* InSbPAs (space group Pmm2), biaxially strained by +1.5% in the (010) plane: PBEsol density of states within about 0.2 eV of the Fermi energy 0.262 states/eV per atom, strain-induced change in total energy 2.423 meV/atom, mean in-plane stress (negative in compression) 1.042 GPa
* Ca2P (space group R-3m): LAK density of states within about 0.2 eV of the Fermi energy 0.455 states/eV per atom, Fermi-surface average of vF 3.814 10⁵ m/s
* B2 PdTi: r²SCAN density of states within about 0.2 eV of the Fermi energy 1.399 states/eV per atom, Fermi-surface average of vF 3.824 10⁵ m/s
* SnSeTe, two-dimensional structure: PBE density of states within about 0.2 eV of the Fermi energy 0.631 states/eV per atom
* ordered AlTe0.5S0.5 (space group Fmmm), at the lattice parameters of Ga2TeS: LDA density of states within about 0.2 eV of the Fermi energy 0.105 states/eV per atom
* CuScSi (space group P-62m): r²SCAN density of states within about 0.2 eV of the Fermi energy 0.169 states/eV per atom
* HfVCN (space group I-4m2): MS2 density of states within about 0.2 eV of the Fermi energy 0.421 states/eV per atom
* 1T-TiSe2 (space group P-3m1), -1.2% biaxial strain in the (0001) plane: LDA density of states within about 0.2 eV of the Fermi energy 0.319 states/eV per atom, Fermi-surface average of vF 4.631 10⁵ m/s, strain-induced change in total energy 2.811 meV/atom, mean in-plane stress (negative in compression) -1.816 GPa
* SnTiSe4, two-dimensional structure: PBE density of states within about 0.2 eV of the Fermi energy 0.231 states/eV per atom
* CuAl (space group R-3m): LDA density of states within about 0.2 eV of the Fermi energy 0.303 states/eV per atom, Fermi-surface average of vF 9.751 10⁵ m/s
* fcc Ni, +2.25% shear deformation between [110] and [001]: r²SCAN density of states within about 0.2 eV of the Fermi energy 1.265 states/eV per atom, Fermi-surface average of vF 3.455 10⁵ m/s, electron spin polarization in an energy window around EF -77.41 %, largest single-site spin moment (m_max) 0.756 μB, strain-induced change in total energy 2.431 meV/atom, τ 3.178 GPa; vs experimental value: unstrained Ni (Fm-3m): ordered moment = 0.62 μB (for Ni, neutron scattering)
* Al2LaCsGe2 (space group Pmm2): r²SCAN density of states within about 0.2 eV of the Fermi energy 0.497 states/eV per atom